At the r2SCAN+D4 level, Cr5B3 (space group No. 140) shows a spin moment per Cr atom of 0.00 Bohr magnetons.

At the r2SCANh level, Ca3Cr2Si3O12 (space group Ia-3d) shows a spin moment per Cr atom of 2.46 Bohr magnetons.

At the GGA-PBE level, zincochromite (zinc chromite) shows a spin moment per Cr atom of 2.34 Bohr magnetons.

At the rVV10 level, dichromium nitride (space group No. 162) shows a spin moment per Cr atom of 0.91 Bohr magnetons.

Experimentally, Cr (Im-3m) has an ordered moment of 0.41 μB (for Cr). According to optB88-vdW, alpha-chromium has a spin moment per Cr atom of 0.95 Bohr magnetons.

Measurements on CrCl3 (vacancy-ordered CdCl2 type) find an ordered moment of 3 μB (for Cr). At the rev-vdW-DF2 level, CrCl3 (space group C2/m) shows a spin moment per Cr atom of 2.66 Bohr magnetons.

As measured, MgCr2O4 (I41/amd) has an ordered moment of 1.94 μB (for Cr, neutron diffraction). According to rev-vdW-DF2, MgCr2O4 (space group Cmcm) has a spin moment per Cr atom of 2.25 Bohr magnetons.

Experimentally, CrS (C2/c) has an ordered moment of 3.4 μB (for Cr, 77 K). At the r²SCAN level, monoclinic chromium(II) sulfide shows a spin moment per Cr atom of 3.31 Bohr magnetons.

Experiment gives CrB2 (P6/mmm) an ordered moment of 0.5 μB (hexagonal C32 (AlB2-type), single crystal, for Cr, neutron scattering). According to RPBE, AlB2-type chromium diboride (space group No. 191) has a spin moment per Cr atom of 1.37 Bohr magnetons.

At the HSE level, chromium gallium carbide (space group No. 194) shows a spin moment per Cr atom of 2.37 Bohr magnetons.

At the MS2 level, A15 Cr3Ga (space group Pm-3n) shows a spin moment per Cr atom of 1.12 Bohr magnetons.

According to revPBE+D3, hexagonal CrH (space group P63/mmc) has a spin moment per Cr atom of 0.00 Bohr magnetons.